When tetragonal WTeO6 (space group No. 127) is calculated with HSE06 hybrid DFT, the theoretical minimum direct band gap is 1.908 eV.

We ran LAK on wurtzite ZnTe and found that its theoretical minimum direct band gap is 1.762 eV. In experiments on ZnTe (P63mc), the band gap is 2.3 eV (nanostructure, micro-photoluminescence of single nanowires at room temperature).

We ran HSE06@PBE on rhombohedral InAlO3 (space group No. 155) ((10-10)-plane biaxial strain: +2%, cell clamped out of plane) and found that its theoretical minimum direct band gap is 4.186 eV.

When hexagonal KAs4O6I (space group No. 191) (under biaxial strain of +1% in the (0001) plane) is calculated with SCAN, the theoretical minimum direct band gap is 3.024 eV.

When trigonal Se ([11-20] axis strained uniaxially by +3%) is calculated with PBE+D3(BJ), the theoretical minimum direct band gap is 0.588 eV. When unstrained Se (P3221) is measured, the smallest direct gap is 1.95 eV (at an unstated temperature).

When rhombohedral LiAgNb2O6 (space group No. 146) (under biaxial strain of +1.2% in the (0001) plane) is calculated with HSE06@PBE, the theoretical minimum direct band gap is 4.573 eV.

We ran r2SCAN meta-GGA on monoclinic ordered Ga0.75Al0.25N (space group No. 6) ((001)-plane biaxial strain: -2.25%, cell clamped out of plane) and found that its theoretical minimum direct band gap is 3.162 eV. As measured, Ga0.75Al0.25N (alloy, P63mc) has a band gap of 3.95 eV (film, 106 nm, 300 K, spectroscopic ellipsometry).

When tetragonal Cs4TiSnCl12 (space group No. 123) is calculated with DFT (PBEsol), the theoretical minimum direct band gap is 2.320 eV.

When tetragonal YSi2NbO8 (space group No. 82) (under biaxial strain of -0.75% in the (100) plane) is calculated with DFT (PBEsol), the theoretical minimum direct band gap is 2.777 eV.

When GeSi7 (space group Cm) (at 0.5 GPa) is calculated with HSE06 hybrid DFT, the theoretical minimum direct band gap is 1.545 eV.

We ran revPBE on wurtzite CdTe (space group P63mc) and found that its theoretical minimum direct band gap is 0.604 eV. In experiments on CdTe (P63mc), the band gap is 1.47 eV (film, UV-Vis absorption).

When hexagonal AlBNP (space group No. 187) is calculated with HSEsol, the theoretical minimum direct band gap is 0.759 eV.